1. CoSiTa (F-43m, No. 216): DFT-r2SCAN modulus of rigidity 126 GPa, Young's modulus of elasticity 317 GPa
2. alpha-Bi2O11Ti4: DFT-HSE06 computed minimum direct energy gap 3.95 eV
3. FeGe2O16TaTi4 (C2/m, No. 12): r2SCAN+U frequency of the lowest Γ-point optical mode 96 cm^-1
4. Al6Ni5O14 (P-1, No. 2): DFT-r2SCAN (remark: the magnetic order is undecided) magnetic moment 0.08 μ_B/atom
5. Ga2GeS (Pna21), temperature: 300: Boltzmann equation in PET-MAD, on a structure that the potential relaxed and DFT didn't average lattice thermal conductivity at 300 K from the Boltzmann transport equation with a machine-learned potential 6.88 W/(m K), lattice contribution to the thermal conductivity at 300 K, maximum over all directions (Boltzmann transport, machine-learnt potential) 7.74 W/(m K), lattice thermal conductivity along the least conductive direction at 300 K (BTE, machine-learned potential) 6.11 W/(m K), ratio of maximum to minimum directional lattice thermal conductivity at 300 K from the Boltzmann transport equation with a machine learning interatomic potential 1.27, isotopically pure mean κL at 300 K (MLIP, BTE) 6.96 W/(m K), mean frequency-normalised phonon linewidth at 300 K from MLIP-based Boltzmann transport 1.89 %
6. CoGe2LiMgNi (P4mm, No. 99): phonons alone in r2SCAN, at 300 K mean free path of conduction electrons at 300 K with the r2SCAN meta-GGA 5.0 nm
7. MgNb2O6 (P42/mnm): DFT-r2SCAN volume per atom 11.4 Å^3/atom [measured: MgNb2O6 (Pbcn): volume = 11.31 Å³/atom (diffraction)]
8. HfIrPtSb2Sc (P3m1, No. 156): r2SCAN+rVV10 modulus of rigidity 70 GPa, Young's modulus of elasticity 181 GPa
9. AlAu5Zn4 (P4/mmm, No. 123): DFT-r2SCAN magnetic moment 0.00 μ_B/atom
10. YZnPO (P4/nmm): DFT-HSE06 computed VBM–CBM gap 2.04 eV
11. cubic GeTe (Fm-3m): HSE06 with spin-orbit coupling where it matters, at 300 K density of states effective mass of holes calculated with the HSE06 hybrid functional 0.16 m0
12. CsRbCd3Te4 (Ima2): r2SCAN+rVV10 enthalpy of formation -0.84 eV/atom
13. MgIn (I41/a), (100) surface: DFT-r2SCAN surface energy 0.49 J m⁻²
14. COsTc2 (P-6m2, No. 187): DFT-r2SCAN magnetic moment 0.00 μ_B/atom
15. AgZn2AlSe4 (I-42m): DFT-HSE06 volume per atom 23.9 Å^3/atom
16. Ge2Te3Tl (P-31m, No. 162), (10-11) facet: r2SCAN+rVV10 surface energy 0.31 J m⁻²
17. β-NaFeO2-type MgN2Si: DFT-r2SCAN maximum thickness-extensional electromechanical coupling k_t² 6.8 %, maximum longitudinal piezoelectric coefficient d33 5.9 pC/N, maximum longitudinal piezoelectric stress coefficient 1.43 C/m2, largest thin-film transverse piezoelectric coefficient e31,f 1.28 C/m2, piezoelectric voltage coefficient g33 along the direction of its maximum 61.8 mV m/N, (e31,f²/ε)_max 18.6 GPa
18. chalcopyrite BeN2Si (I-42d, No. 122): a fit to the RPA's screening (on r2SCAN's bands) screening parameter μ 1.49 Å⁻¹
19. Ca3F2MgN6Zn6 (R3m, No. 160): DFT-r2SCAN bulk modulus B 114 GPa
20. Al10Li5N20Nb3V2 (P21, No. 4): DFT-r2SCAN enthalpy of formation -1.32 eV/atom
21. Ge2SiSn (I-42d, No. 122): DFT-HSE06 computed VBM–CBM gap 0.96 eV
22. Ba2CaLa2Ce3O12 (Amm2): DFT-HSE06 computed minimum direct energy gap 3.96 eV
23. BaLa2O4Sr (P4/mmm, No. 123): DFT-r2SCAN lowest plasma energy Ep over electric-field directions 4.56 eV, ratio of the second-largest to the largest principal plasma energy 1, α_sol (flat surface) 39 %, luminous transmittance in daylight (10 nm film) 85 %, localized surface plasmon resonance quality factor −ε1/ε2 at 633 nm 1.81, power reflection coefficient at 633 nm 61 %
24. Li4IrGa2 (R-3m), (0001) surface: DFT-r2SCAN surface energy 0.52 J m⁻²